DFT results

DFT (PBEsol) predicts that Ga3N2As [I-4m2, No. 119] (remark: without LO-TO splitting) has a highest optical phonon frequency at Γ of 553 cm⁻¹.
MS2 predicts that B1 ScP has a mean atomic volume of 18.8 Å³/atom. In experiments on it, the volume is 18.74 Å³/atom (diffraction).
DFT-LDA predicts that Al2GaInP4 [I-42m, No. 121] has a calculated direct band gap of 1.615 eV.
DFT (PBE) gives AlB2-type TiB2 a ρλ product along [001] of 27.86 10⁻¹⁶ Ω m².
DFT (PBEsol) predicts that CuNb [P6_3/mmc, No. 194] has a mass density of 8.116 g/cm³, a mean distance to the closest neighbouring atom of 2.454 Å, a lattice parameter a of 3.982 Å, a c of 4.662 Å and an average Nb-site bond length (6 nearest neighbors) of 2.578 Å.
PET-MAD-S 1.6 (machine-learned potential) predicts that ScYGaN3 [P3m1] has a compression modulus of 187 GPa.
DFT (PBEsol) predicts that Ga3Pt2 [P-3m1, No. 164] ((0001) biaxial strain, ε = -0.75%) has a lattice strain Δd/d_0 of the (0001) planes of 0.905 %.
DFT (PBEsol) predicts that HgZn2SSe2 [I-4m2, No. 119] has a mass density of 6.197 g/cm³, a mean distance to the closest neighbouring atom of 2.433 Å, a lattice parameter a of 4.016 Å, a c of 17.32 Å and an average Zn-site bond length (4 nearest neighbors) of 2.401 Å.
DFT (PBE) predicts that GeSi2 [P3m1, No. 156] has a mean atomic volume of 21.4 Å³/atom.
DFT (PBEsol) predicts that layered RhLiO2 [R-3m, No. 166] (+1.6% uniaxial deformation along [11-20]) has a longitudinal wave speed c_L in a polycrystal of 5.579 km s⁻¹, a polycrystalline shear wave velocity of 2.846 km s⁻¹ and a Debye temperature from elastic wave velocities of 450.0 K.
DFT (PBEsol) gives Cu2Al [I4/mmm, No. 139] (remark: without LO-TO splitting) a highest optical phonon frequency at Γ of 298 cm⁻¹.
GW (G0W0@PBE) predicts that rock-salt BaTe [Fm-3m] (at 1 GPa) has a calculated bandgap energy of 2.39 eV.